First-principles data

When Cd4Mg3ZnSe3Te5 (space group Pm) is calculated with PET-OMat-S (machine-learned potential), the volume is 32.1 Å³/atom.

We ran optB88-vdW on a neutral selenium monovacancy (next to 3 Pt) in PtSe4Ti (space group P-3m1) (cell size N_atoms = 24) and found that its density of states within about 0.4 eV of the Fermi level is 0.393 states/eV per atom.

When a hafnium dopant on a tantalum site in scandium tantalate (space group Cmmm) (-3% biaxial strain in the (100) plane ({110} in the parent tetragonal cell), 1/4 doping) is calculated with PBEsol, the lattice constant a is 6.646 Å, the lattice constant b is 6.788 Å, the lattice constant c is 3.019 Å, the mean distance from the doped site to its 6 nearest neighbours is 2.036 Å and the change in volume per atom is 0.811 %.

When C6HfMo3Ta2 (space group Pm) is calculated with SCAN, the density of states within about 0.4 eV of the Fermi level is 0.386 states/eV per atom.

When a (010)-oriented surface of tantalum pentoxide (space group Cmmm) (13.1 Å thin film) is calculated with HSE06@PBE, the calculated smallest direct gap is 3.787 eV. When bulk Ta2O5 (Amm2) is measured, the band gap is 4.0 eV (powder, diffuse reflectance).

When a (101)-oriented surface of Ge2Ni2Sr (space group I4/mmm) (3.8 Å thin film) is calculated with PBEsol, the surface energy is 1.16 J/m2.

We ran PBEsol0 on ordered Ga0.2Al0.8N (space group R3m) and found that its calculated widest gap near the Fermi level is 4.793 eV and its calculated gap between filled and empty levels is 4.793 eV.

We ran LDA on the (111) surface of VAg3 (space group Pm-3m) (4.8 Å film) (remark: doubtful: it includes the strain energy of another functional's geometry) and found that its surface energy is 1.49 J/m2.